DFT results

| Formula | Symmetry | System | Theory | Remark | Result | experiment |
|---|---|---|---|---|---|---|
| FePtNi6 | Pmm2 | +1.5% biaxial strain in the (001) plane, other dimensions held | PET-OMat-S (machine-learned potential) | - | E(ε) − E(0) 6.882 meV per atom; average in-plane stress (tensile positive) 6.155 GPa | - |
| Ru2PdNiSi8 | P2/m | - | PBEsol | - | ΔE_f -0.38 eV per atom | - |
| HfTa2C3 | I4/mmm | +1.6% uniaxial strain along [100], other dimensions held | PBE | - | theoretical E_g 0.00 eV | - |
| CsSr2AsCl2 | P-6m2 | - | PBEsol | - | wavenumber of the lowest-lying optical phonon at the Brillouin zone centre (negative if imaginary) 34.02 cm-1 | - |
| Te-I | - | - | PET-OMat-S+D3(BJ) (machine-learned potential) | without LO-TO splitting | highest optical phonon frequency at Γ 135 cm-1 | highest zone-centre phonon 144 cm⁻¹ (crystalline tellurium (helical chains), Raman spectroscopy) |
| CrMoC2 | R-3m | -1% biaxial strain in the (0001) plane | PBE | - | a-axis lattice constant 3.002 Å; c-axis lattice parameter 14.63 Å; D_calc 7.502 g/cm^3; average nearest-neighbor distance 2.098 Å; minimum first-shell distance around Mo 2.165 Å; distance from molybdenum to the furthest atom in its first coordination sphere 2.165 Å | - |
| Hf3Ta5Si8 | Pm | - | WC | - | ΔE_f -0.61 eV per atom | - |
| Y2In2AlN5 | R-3m | - | PBEsol | - | D_calc 6.755 g/cm^3; average nearest-neighbor distance 2.297 Å; a-axis lattice constant 3.302 Å; c-axis lattice parameter 39.40 Å; average nearest-neighbor distance at the 6-coordinate In site 2.332 Å | - |